Computed values

ordered HfS0.25Se0.25Te1.5, two-dimensional structure, at the lattice parameters of Mo4SSeTe6; LDA; N(E) within ~0.2 eV of E$_{F}$ 0.435 states/eV per atom
BaSc2HfO6 (space group R32); PBE; atomic volume 14 Å³ per atom
PbFCl (space group F-43m); PET-OMAD-S (machine-learned potential); lowest Γ-point phonon frequency excluding acoustic modes (imaginary reported as negative) 34.02 cm-1
cubic rubidium chloride (RbCl) (space group Pm$\bar{3}$m), (111)-plane biaxial strain: +2%; HSE06; calculated min. direct gap 6.075 eV [experiment: unstrained RbCl (NaCl type, Fm-3m): band gap 8.2 eV]
monoclinic tin(IV) bromide (SnBr$_{4}$) (space group P2$_{1}$/c), shear strain of +2.25% between the [010] and [001] directions; r2SCAN+D3(BJ); strain energy 0.273 meV per atom; σ$_{shear}$ 0.107 GPa
rhombohedral Ti$_{2}$Si$_{3}$C$_{5}$ (space group R3m), [1$\bar{1}$00] axis strained uniaxially by -0.8%; PBEsol; atomic volume 11 Å³ per atom
Ti3Mn (space group Pm-3m); PBEsol (remark: without LO-TO splitting); highest optical phonon frequency at Γ 294 cm-1
tetragonal NaAgO (space group I4/mmm), [001] axis strained uniaxially by +1%; PBE; atomic volume 18 Å³ per atom [experiment: unstrained NaAgO (I4/mmm): volume 17.43 Å³/atom (diffraction)]
hexagonal Cr$_{3}$Mn$_{3}$Ge$_{2}$ (space group P$\bar{6}$m2); MACE-MPA-0 (machine-learned potential); ΔH$_{f}$ 0.0 eV atom⁻¹
tetragonal Fe$_{2}$Co$_{3}$Pd$_{3}$ (space group P$\bar{4}$m2); PBE; magnetization M 1.5 μ_B/atom
tetragonal SrMgS$_{2}$ (space group P4/mmm); MACE-MPA-0 (machine-learned potential); G$_{Hill}$ 36.07 GPa; aggregate Young's modulus Y (VRH) 89.16 GPa; single-crystal elastic constant C11 104.8 GPa; single-crystal elastic constant C12 32.44 GPa; single-crystal elastic constant C13 28.80 GPa; single-crystal elastic constant C33 117.1 GPa
NbWTa2S3Te3Se2 (space group P3m1), -3% biaxial strain in the (0001) plane; rVV10; strain perpendicular to the (0001) plane 1.223 %